Crystal, Space group, Case, Functional, Theoretical largest energy gap near the Fermi level [eV], Theoretical electronic gap between occupied and empty levels [eV], Cell spin magnetic moment [μ_B], Maximum spin magnetic moment on a single atom [μ_B], experiment
tetragonal rubidium hexabromotellurate, "I4/m, tetragonal", "Se substitutional on Br (1-fold site), 1-in-24 replacement", DFT-HSE06, 1.796, 0.680, 1, 0.231, "undoped Rb2TeBr6 (Fm-3m): optical gap 2.07 eV (powder, UV-visible absorption edge)"